A (100)-oriented surface of zirconium platinum silicide ZrPtSi₂ (Pmn2₁, #31) (8.1 Å thick) was studied in DFT (LDA), where its work function equals 4.39 eV.

A (001)-oriented surface of titanium monoboride (TiB) (Pnma, #62) (4.6 Å thick) was studied in DFT-PBE, where its work function equals 3.84 eV.

A (001) film of CoAl5 (about 13 Å thick ({111} on the underlying cubic axes)) was studied in DFT (LDA), where its work function equals 4.25 eV.

Within DFT-PBEsol, a (111)-oriented surface of face-centered cubic platinum (20.5 Å thick) is found to have a work function of 5.79 eV. Experimentally, it has a work function of 5.77 eV (fcc, (111) face).

Within DFT-PBEsol, a (100)-oriented surface of Co-Al compound Co₂Al₃ (C2/m, #12) (3.7 Å thick) is found to have a work function of 3.99 eV.

Within DFT-PBE, an atomically thin sheet of SnHfSeS₃ is found to have a work function of 6.25 eV.

Within DFT-PBE, the (10-10) surface of Zr2CN (P-3m1) (8.4 Å film) is found to have a work function of 3.05 eV.

A (100)-oriented surface of palladium diphosphide (PdP₂) (C2/c, #15) (11.8 Å thick) was studied in DFT-PBE, where its work function equals 5.07 eV.

The (010) surface of C54 TiSi2 (Fddd) (4.1 Å film) was studied in AM05, where its work function equals 4.22 eV. Experiment gives TiSi2 (Fddd) a work function of 4.53 eV (photoemission in ultrahigh vacuum).

Within DFT-PBEsol, a (112̄0)-oriented surface of tantalum tungsten nitride TaWN₂ (P3m1, #156) (4.5 Å thick) is found to have a work function of 3.54 eV.

A (010)-oriented surface of Nb-W-Mo compound Nb₂WMo₂ (Fmm2, #42) (9.1 Å thick) was studied in DFT-PBEsol, where its work function equals 4.22 eV.

The (100) surface of ThRu2Ge2 (I4/mmm) (8.5 Å film) was studied in r2SCAN+rVV10, where its work function equals 4.31 eV.

A (112̄0)-oriented surface of W-Co compound WCo (P6̄m2, #187) (8.1 Å thick) was studied in DFT-PBEsol, where its work function equals 4.28 eV.

Within DFT-PBEsol, a (110)-oriented film of Al-Ru compound AlRu (thickness ≈ 8 Å, Ti substituted for the outermost Al) is found to have a work function of 4.87 eV.

Within DFT-PBE, a (100)-oriented surface of vanadium tungsten nitride VWN₂ (Imm2, #44) (5.7 Å thick) is found to have a work function of 4.44 eV.

A (010)-oriented surface of beta-tungsten diphosphide (5.6 Å thick) was studied in revPBE, where its work function equals 4.91 eV.